In the lab, unstrained SnSe2 (1T layered hexagonal (trigonal), P-3m1) shows a band gap of 1.21 eV (77.6 K, scanning tunneling spectroscopy).
Q: What does r²SCAN+D3(BJ) give for tin(IV) selenide (R-3m) (at the lattice parameters of ZrSe2) (remark: doubtful: two programs disagree under rev-vdW-DF2)?
A: The computed band gap is 0.56 eV.

Q: What does HSE06 hybrid DFT give for ordered ZrCuGe0.5Si0.5Sb (P-4m2) (remark: without LO-TO splitting)?
A: The highest zone-center phonon frequency is 301 cm⁻¹.

When FeCo2Ge (Fm-3m) is measured, the formation enthalpy is -46 kJ/mol, or -0.12 eV per atom (give or take 0.022, at 298 K, by direct synthesis calorimetry).
Q: What does DFT (PBEsol) give for Heusler FeCo2Ge (Fm-3m)?
A: The formation energy is -0.19 eV per atom.

Q: What does r2SCAN meta-GGA give for HfTaSi3C5 (Cm)?
A: The density is 6.912 g/cm³, the mean distance to the nearest neighbour is 1.931 Å, the lattice constant a is 10.56 Å, the lattice constant b is 3.221 Å, the lattice constant c is 8.147 Å and the β of the conventional cell is 119.2 °.

Task: estimate the MACE-MPA-0 (machine-learned potential) result for ordered Ba0.5Ca1.5Pd3Cu (R3m).
Answer: volume 19.6 Å³ per atom

Task: estimate the HISS result for ordered EuMg0.5Zn0.5Al3 (C222) ((100) plane strained biaxially by +3%).
Answer: computed band gap 0.00 eV

Task: estimate the AM05 result for ordered Hf0.5Zr0.5Pt6In (I4/mmm).
Answer: computed band gap 0.00 eV

Q: What does HSEsol give for Ni12AlSb3 (P4/mmm) (at the lattice parameters of Ni12AlAs3)?
A: The density of states within about 0.4 eV of the Fermi level is 0.328 states/eV per atom.

Q: What does PET-OMat-S (machine-learned potential) give for BaMg2AsBi (Cm) (Cm ordering, 61% unlike pairs)?
A: The formation energy is -0.74 eV per atom.

Task: estimate the SevenNet-l3i5 (machine-learned potential) result for YNi2B2C (I4/mmm) (+4.5% shear strain between [001] and [100]).
Answer: energy relative to the unstrained cell 3.116 meV/atom and shear stress 2.061 GPa

Q: What does DFT (PBEsol) give for La2Pt3Hg3 (Amm2)?
A: The volume is 22.1 Å³ per atom.

Task: estimate the RPA@PBEsol result for Ta2Cu3 (I4/mmm) (remark: doubtful: it includes the strain energy of another functional's geometry).
Answer: formation energy 0.11 eV per atom

Q: What does mBEEF give for ScTa2Ga4 (I4/mmm)?
A: The density of states within about 0.2 eV of the Fermi level is 0.369 states/eV per atom.

Measurements on B2O3 (P3121) find a band gap of 9.0 eV (α, hexagonal).
Task: estimate the HSE06@PBE result for alpha-boric oxide (P3121) (initialized in the P31 phase).
Answer: computed band gap 8.53 eV

Task: estimate the LDA+U result for PbNiC2O6 (R-3m).
Answer: net magnetic moment 0.20 μB per atom

Q: What does r²SCAN+rVV10 give for C10HgMn2O10 (P-1) (+4.5% biaxial strain in the (010) plane, other dimensions held) (remark: without LO-TO splitting)?
A: The highest zone-center phonon frequency is 2128 cm⁻¹.

Q: What does HSE06 hybrid DFT give for Ge3SbO4F3 (P1)?
A: The computed smallest direct gap is 3.702 eV.

Task: estimate the r²SCAN+D3(BJ) result for In2Se5 (Cc) (-1% uniaxial strain along [100]).
Answer: mean electron effective mass 0.32 electron masses

Task: estimate the PET-OMat-S+D3(BJ) (machine-learned potential) result for ordered Sc2Si0.5Ge0.5O5 (I-4m2) (under +1.5% shear between [110] and [001]).
Answer: energy relative to the unstrained cell 0.699 meV/atom and shear stress 1.167 GPa

Q: What does HSE06 hybrid DFT give for La6UO12 (R-3)?
A: The computed band gap is 3.74 eV.

Q: What does PET-OMat-S (machine-learned potential) give for Ni3Co (P63/mmc) ((0001) plane strained biaxially by +2.4%)?
A: The energy relative to the unstrained cell is 14.19 meV/atom and the mean in-plane stress, positive in tension is 8.259 GPa.

Q: What does DFT (PBEsol) give for CaZn2O3 (P3m1) (at 6 GPa)?
A: The volume is 12.9 Å³ per atom.

Q: What does HSE06 hybrid DFT give for BaLaMn2S5 (P4/mmm) (at a pressure of 8 GPa)?
A: The largest spin moment on one atom is 3.947 μB.

Task: estimate the PET-OMat-S (machine-learned potential) result for ordered Co3Al2.5Ga1.5 (Pm) (Pm ordering, 58% unlike pairs).
Answer: formation energy -0.41 eV per atom

Q: What does r2SCAN meta-GGA give for Mg4Co8Al3Si (Pm-3m)?
A: The formation energy is -0.14 eV per atom.

Q: What does r2SCAN meta-GGA give for Al2B5N4P3 (Imm2)?
A: The volume is 9.6 Å³ per atom.

Task: estimate the OFR2 result for La2Pd2In (P4/mbm).
Answer: computed band gap 0.00 eV

Q: What does DD-RSH-CAM give for C4H20Cl6Ir2O6 (P-1)?
A: The computed smallest direct gap is 6.287 eV.

Task: estimate the PBEsol+DMFT result for double perovskite Ba2CoMoO6.
Answer: largest lasting moment of a d shell in the paramagnet 2.823 μB and largest instantaneous moment of a d shell 2.867 μB

Q: What does GW (G0W0@r²SCAN) give for ordered Mg0.2Cd0.8S0.6Te0.1Se0.3 (Pm)?
A: The computed smallest direct gap is 2.003 eV.

Task: estimate the MGGAC result for NbPt2SSe5 (Cm).
Answer: density of states within about 0.2 eV of the Fermi level 0.397 states/eV per atom

Q: What does PET-OMat-S (machine-learned potential) give for Mn2IrNi3Ga2 (P-4m2)?
A: The shear modulus (Hill average) is 66.27 GPa, the Young's modulus (Hill average) is 174.9 GPa, the elastic constant C11 is 233.7 GPa, the elastic constant C12 is 91.76 GPa, the elastic constant C13 is 151.5 GPa and the elastic constant C33 is 207.5 GPa.